Computed values

* orthorhombic Ag2SO4 in Fddd, -1% biaxial strain in the (100) plane: r²SCAN lattice constant a 5.648 Å, lattice constant b 10.86 Å, lattice constant c 12.39 Å, density 5.448 g/cm³, mean distance to the nearest neighbour 1.726 Å, shortest distance from S to its first shell of neighbours 1.484 Å; vs observed: Ag2SO4 (oF56, Fddd): a = 5.82 Å (on the paper's own axes); unstrained Ag2SO4 (Fddd): density = 5.5 g/cm³
* monoclinic Cs2Ge2Cl3Br3 in Cm, P = 2 GPa: PBEsol lattice constant a 7.436 Å, lattice constant b 7.427 Å, lattice constant c 10.54 Å, density 4.321 g/cm³, mean distance to the nearest neighbour 2.744 Å, shortest distance from Br to its first shell of neighbours 2.602 Å
* orthorhombic SnHfO4 in Pnc2: PBEsol lattice constant a 5.208 Å, lattice constant b 4.860 Å, lattice constant c 5.689 Å, density 8.332 g/cm³, mean distance to the nearest neighbour 2.030 Å
* Hf2WMo2C5 in R-3m, -1% biaxial strain in the (0001) plane: PBEsol lattice constant a 3.120 Å, lattice constant c 38.46 Å, density 12.18 g/cm³, mean distance to the nearest neighbour 2.194 Å, shortest distance from C to its first shell of neighbours 2.161 Å, longest distance from C to its first shell of neighbours 2.269 Å
* PtBiSb in R3, -1.5% biaxial strain in the (0001) plane: r²SCAN lattice constant a 9.241 Å, lattice constant c 11.69 Å, density 12.12 g/cm³, mean distance to the nearest neighbour 2.703 Å, shortest distance from Sb to its first shell of neighbours 2.647 Å, longest distance from Sb to its first shell of neighbours 2.923 Å
* tetragonal BaFCl in P4/nmm: PBEsol lattice constant a 4.341 Å, lattice constant c 7.158 Å, density 4.722 g/cm³, mean distance to the nearest neighbour 2.803 Å, shortest distance from Ba to its first shell of neighbours 2.622 Å, longest distance from Ba to its first shell of neighbours 2.622 Å; vs observed: a = 4.394, c = 7.225 Å (diffraction), density = 4.51 g/cm³ (tetragonal, 291 K)
* β-stannous fluoride in P212121, uniaxial [100] strain of +1%: rev-vdW-DF2 lattice constant a 4.718 Å, lattice constant b 5.356 Å, lattice constant c 8.239 Å, density 4.999 g/cm³, mean distance to the nearest neighbour 2.146 Å, shortest distance from Sn to its first shell of neighbours 2.141 Å; vs observed: SnF2 (P212121): a = 4.989, b = 5.139, c = 8.478 Å (powder, diffraction, on the paper's own axes); unstrained SnF2 (monoclinic, C2/c): density = 4.85 g/cm³
* K2Na3Ag3Se4 in Cm, +2% biaxial strain in the (001) plane: PBE lattice constant a 17.98 Å, lattice constant b 4.732 Å, lattice constant c 9.706 Å, density 3.667 g/cm³, mean distance to the nearest neighbour 2.788 Å, shortest distance from Se to its first shell of neighbours 2.480 Å